Computed values

With r2SCAN meta-GGA, we obtain for TmBO₃ (Ama2) a cell volume per atom of 11.3 Å³/atom. Experimentally, TmBO3 (P63/mcm) has a volume of 10.88 Å³/atom (diffraction).

Calculations on TiTa2V6 (P-3m1) with DFT (PBE) yield a cell volume per atom of 15.0 Å³/atom.

Calculations on Lu₂FeIr₃ (P6₃/mmc) with r2SCAN meta-GGA yield a cell volume per atom of 16.9 Å³/atom.

Calculations on NaB2F7 (C2/c) with DFT (PBE) yield a cell volume per atom of 15.4 Å³/atom.

With DFT (PBE), we obtain for AgHgAsS₃ (Cc) a cell volume per atom of 23.6 Å³/atom. Measurements on it find a volume of 21.86 Å³/atom (diffraction).

With HSE06 hybrid DFT, we obtain for RbCuHgF6 (F-43m) a cell volume per atom of 16.3 Å³/atom.

Calculations on FeScF₆ (Fm3̄m) with HSE06 hybrid DFT yield a cell volume per atom of 15.3 Å³/atom.

With DFT (PBE), we obtain for RbPt₂O₃ (R3̄m) a cell volume per atom of 18.9 Å³/atom.

With r²SCAN+U, we obtain for MnSiF6 (P-31c) a cell volume per atom of 11.6 Å³/atom.

With r²SCAN+rVV10, we obtain for Hg₃ReO₆ (P1̄) a cell volume per atom of 18.6 Å³/atom.

With HSE06 hybrid DFT, we obtain for Pb₂BeF₆ (C2/c) a cell volume per atom of 14.7 Å³/atom.

With r2SCAN meta-GGA, we obtain for Cs₂RbScBr₆ (Fm3̄m) a cell volume per atom of 40.3 Å³/atom.

Calculations on CoPO₄·H₂O (C2/c) with r²SCAN+U yield a cell volume per atom of 9.5 Å³/atom.

With r²SCAN+rVV10, we obtain for BaSnS2 (C2/c) a cell volume per atom of 29.0 Å³/atom. As measured, BaSnS2 (P21/c) has a volume of 28.57 Å³/atom (diffraction).

With r2SCAN meta-GGA, we obtain for SrRh₆Bi₄ (P6̄m2) a cell volume per atom of 20.0 Å³/atom.

With DFT (PBE), we obtain for YZn₂ (Imma) a cell volume per atom of 20.1 Å³/atom.